[r2SCAN] intermetallic Mg₃Ag₄In (space group R-3m), (0001) in-plane biaxial strain of +0.5%: volume = 18.5 Å³ per atom
[PET-MAD-S 1.6 (machine-learned potential)] Cu₂InGaO₄ (copper indium gallium oxide) (space group P2/m): volume = 12.2 Å³ per atom
[GFN1-xTB (tight binding)] titanium(IV) oxide (space group P3₁21), uniaxial strain ε = -0.5% along [0001]: volume = 17.0 Å³ per atom [measured: unstrained TiO2 (P42/mnm): volume 10.38 Å³/atom (diffraction)]
[PBEsol] O2 S1 Sn1 Sr1 (space group P4/mmm): volume = 17.0 Å³ per atom
[PBE] carbon dioxide (space group P6₂22): volume = 8.3 Å³ per atom [measured: CO2 (Pa-3): volume 14.82 Å³/atom (150 K, diffraction)]
[PBEsol] silver indium ditelluride (space group P3m1): volume = 33.2 Å³ per atom [measured: AgInTe2 (I-42d): volume 33.02 Å³/atom (diffraction)]
[LDA] S3 Se3 Ti2 Zr1 (space group P3m1): volume = 19.7 Å³ per atom
[PET-OMAD-S (machine-learned potential)] intermetallic PdAu₂In₃ (space group Cmmm), (100) in-plane biaxial strain of -1% (remark: doubtful: it relaxed to a cell whose proportions differ from the given one's by over 8%): volume = 20.3 Å³ per atom
[PBEsol] intermetallic RhCu₂Al₃ (space group Fmm2): volume = 13.6 Å³ per atom
[LDA] InGa₃S₄ (indium gallium sulfide) (space group P3m1): volume = 21.6 Å³ per atom
[PBEsol] cubic strontium tin oxide: volume = 13.4 Å³ per atom [measured: SrSnO3 (Pnma): volume 13.07 Å³/atom (diffraction)]
[LDA] Cs₂PtC₂ (cesium platinum carbide) (space group P-3m1): volume = 26.9 Å³ per atom [measured: volume 28.71 Å³/atom (diffraction)]